{"formula": "trigonal Y2O2Se (yttrium oxyselenide)", "sg": "P-3m1, trigonal", "case": "ε_[11-20] = -3%, uniaxial", "xc": "ωB97X", "calculated band gap [eV]": 7.65}
{"formula": "Sc2Au3Zn", "sg": "P-3m1", "xc": "hybrid DFT (HSE06)", "calculated band gap [eV]": 0.00}
{"formula": "orthorhombic CdMg2Se2Te", "sg": "Cmc21, orthorhombic", "xc": "SOGGA11-X", "calculated band gap [eV]": 4.54}
{"formula": "Mo3AlGa2Sb3", "sg": "Fmm2", "case": "-1.6% biaxial strain in the (100) plane", "xc": "HISS", "calculated band gap [eV]": 0.00}
{"formula": "orthorhombic Ti3Ta2NbCu3Ru3", "sg": "Cmm2, orthorhombic", "xc": "hybrid DFT (HSE06)", "calculated band gap [eV]": 0.00}
{"formula": "trigonal ordered Ga0.5Al0.5Sb", "sg": "P3m1, trigonal", "xc": "DFT-PBEsol", "calculated band gap [eV]": 0.17}
{"formula": "tetragonal PbSnAs2", "sg": "I-42d, tetragonal", "xc": "DFT-PBEsol", "calculated band gap [eV]": 0.00}
{"formula": "tetragonal Mg2ZnO3", "sg": "P42/mmc, tetragonal", "xc": "r2SCANh", "calculated band gap [eV]": 3.35}
{"formula": "orthorhombic CaS3 (calcium trisulfide)", "sg": "Aea2, orthorhombic", "xc": "hybrid DFT (HSE06)", "calculated band gap [eV]": 1.91}
{"formula": "trigonal ordered Ga0.875Al0.125Se", "sg": "P3m1, trigonal", "xc": "HSE06+D3(BJ)", "calculated band gap [eV]": 1.60}
{"formula": "tetragonal MgBi2O6", "sg": "P42/mnm, tetragonal", "xc": "AM05", "remark": "doubtful: the k-points may have missed a band edge, or a crossing of bands", "calculated band gap [eV]": 0.18, "experiment": "band gap = 1.66 eV (trirutile, powder, UV-Vis diffuse reflectance)"}
{"formula": "CdGa2Se2Te2", "sg": "C2", "case": "on the lattice of MgGa2Se2Te2", "xc": "hybrid DFT (HSE06)", "calculated band gap [eV]": 1.94}